Formula  Symmetry  System  experiment  Theory  Calculated E_gap [eV]
Li2CdGeS4  Pmn2_1  (110) surface plane, 10.2 Å film  bulk Li2CdGeS4 (Pmn21): band gap = 3.1 eV (powder, diffuse reflectance)  HSE06  3.69
Y6ZnSe5  C2/m  (010) surface plane, 6.1 Å film  -  HSE06  0.00
CrIr8  I4/mmm  -  -  r2SCAN  0.00
TiAu8  I4/mmm  -  -  PBEsol  0.00
BiInSe3  Pnma  (010) surface plane, 6.1 Å film  BiInSe3 (alloy, R-3m): band gap = 0.85 eV (film, optical)  PBEsol  1.37
Sn4SeS3Te4  Cm  -  -  HSE06  0.00
InGa3N2As2  Cm  (010) surface plane, 3.6 Å film  -  HSE06  2.67
BSiGeAs  P-4  -  -  HSE06  0.59